Simulation summary

At the DFT (r2SCAN) level, orthorhombic B3N2P (space group Imm2) (uniaxial strain ε = +1.6% along [100]) shows a mean atomic volume of 8 A^3/atom.

According to PET-OMat-S+D3(BJ) (machine-learned potential), rhombohedral ordered In0.4Ga0.6N (space group R3m) has a mean atomic volume of 13 A^3/atom.

According to DFT (PBEsol), Li2MnFeO4 (space group P2) (+0.75% uniaxial strain along [010]) has a mean atomic volume of 9 A^3/atom.

At the MACE-MPA-0 (machine-learned potential) level, tetragonal SnHfO4 (space group I41md) shows a mean atomic volume of 13 A^3/atom.

At the AM05 level, orthorhombic CdYCsSe3 (space group Cmcm) ((010) in-plane biaxial strain of -1%) shows a mean atomic volume of 31 A^3/atom. In experiments on unstrained CdYCsSe3 (Cmcm), the volume is 30.91 Å³/atom (153 K, diffraction).

According to PET-OMat-S (machine-learned potential), ceria (CeO2) (space group Fm-3m) has a mean atomic volume of 14 A^3/atom. Experimentally, it has a volume of 13.20 Å³/atom (diffraction).

According to PBE+U, trigonal Mn2V3Ba5O15 (space group P-3m1) has a mean atomic volume of 14 A^3/atom.

According to PET-MAD-S 1.6 (machine-learned potential), monoclinic ordered In0.25Ga0.75P (space group Cm) ((100) in-plane biaxial strain of +2.4%) has a mean atomic volume of 22 A^3/atom.